First-principles data

scheelite-type lead tungstate, at 6 GPa by DFT (r2SCAN) -> electron effective mass m* 0.99 m_e
Ba2ZrTiO6 (space group P4mm), +2% uniaxial strain along [100] by rigid-ion Morse (force field) (remark: doubtful; without LO-TO splitting) -> highest phonon wavenumber at q = 0 (without LO–TO splitting) 883 cm-1
TaVO4 (space group Cmmm) by PET-OMat-S (machine-learned potential) -> V/N 11.5 Å3/atom
Mg2Co2ZnO5 (space group P1) by PBE+U -> V/N 9.8 Å3/atom
Mg2CdZn3O6 (space group R3) by MACE-MPA-0 (machine-learned potential) -> V/N 13.0 Å3/atom
ZrBr4 (zirconium tetrabromide) (space group P2/c), -1.5% biaxial strain in the (001) plane by HSE06@PBE -> calculated E_g (direct) 4.163 eV
La2RuAlO6 (space group Fm-3m) by DFT (PBEsol) -> calculated density 7.354 g/cc, mean nearest-neighbour distance 2.041 angstrom, lattice parameter a 7.682 angstrom, average nearest-neighbor distance at the 6-coordinate Ru site 1.985 angstrom
Pt2CuAl5 (space group Pm) by DFT (PBEsol) -> V/N 14.6 Å3/atom
SnGe2SiO8 (space group C2/m), -0.5% biaxial strain in the (001) plane by DFT (PBEsol) -> m_h* (harmonic average over directions) 1.361 m_e, total energy per atom referenced to zero strain 0.664 meV/atom, mean in-plane stress (negative in compression) -1.921 GPa
3C-SiC (space group F-43m) by DFT (r2SCAN) -> V/N 10.3 Å3/atom [experimental value: volume 10.35 Å³/atom (diffraction)]
Fe3Ga (space group I4/mmm) by DFT-LDA (remark: not the ground state) -> enthalpy of formation -0.11 eV atom⁻¹
Co5Pd (space group R32), -3% uniaxial strain along [1-100] by BLYP -> electronic density of states near the Fermi level (within about 0.2 eV) 0.884 states/eV per atom, spin polarization near the Fermi level -68.84 %, maximum site-projected spin moment 1.666 μ_B
ordered Cd0.5Zn0.5O (space group R3m), +2% uniaxial strain along [0001] by PET-OMat-S (machine-learned potential) -> minimum optical phonon frequency ω_min at the Γ point (imaginary modes negative) 67.77 cm-1
ordered Ge1.5Sn1.5N4 (space group Pm) by PET-OMat-S (machine-learned potential) -> minimum optical phonon frequency ω_min at the Γ point (imaginary modes negative) -67.93 cm-1
2H-tungsten diselenide (space group P63/mmc), +1% biaxial strain in the (0001) plane by SevenNet-l3i5+D3(BJ) (machine-learned potential) -> total energy per atom referenced to zero strain 2.725 meV/atom, mean in-plane stress (negative in compression) 2.154 GPa
MgZn5O6 (space group P3m1), +3% uniaxial strain along [1-100] by PET-MAD-S 1.6 (machine-learned potential) -> V/N 11.9 Å3/atom
SnSiTe (space group P4/nmm), +2.4% biaxial strain in the (001) plane, other dimensions held by rVV10 (remark: doubtful) -> total energy per atom referenced to zero strain 9.865 meV/atom
Hg3STe2 (space group P3m1), -0.75% uniaxial strain along [0001] by DFT-LDA -> V/N 30.4 Å3/atom
ordered Ta0.5Nb0.5N (space group C2), +1% biaxial strain in the (010) plane by DFT (PBE) -> electronic density of states near the Fermi level (within about 0.4 eV) 0.135 states/eV per atom, total energy per atom referenced to zero strain 4.115 meV/atom, mean in-plane stress (negative in compression) 5.735 GPa
Cd2ZnS2Se (space group P3m1) by DFT (PBE) -> m_h* (harmonic average over directions) 0.320 m_e
wurtzite gallium nitride (space group P63mc), +1% biaxial strain in the (0001) plane by DFT (PBEsol) (remark: without LO-TO splitting) -> highest phonon wavenumber at q = 0 (without LO–TO splitting) 669 cm-1 [experimental value: unstrained GaN (P63mc): highest zone-centre phonon 692 cm⁻¹ (300 K, inelastic x-ray scattering)]
Hf3Al3C5 (space group P63/mmc) by DFT (r2SCAN) -> calculated density 8.636 g/cc, mean nearest-neighbour distance 2.123 angstrom, lattice parameter a 3.314 angstrom, c lattice constant 27.35 angstrom, average nearest-neighbor distance at the 6-coordinate Hf site 2.359 angstrom
ZrTiWSi6 (space group P2), +1.5% biaxial strain in the (001) plane by PET-OMAD-S (machine-learned potential) -> total energy per atom referenced to zero strain 6.936 meV/atom, mean in-plane stress (negative in compression) 5.059 GPa
Ba4MgCdSn2 (space group R-3m) by DFT (PBE) -> V/N 38.6 Å3/atom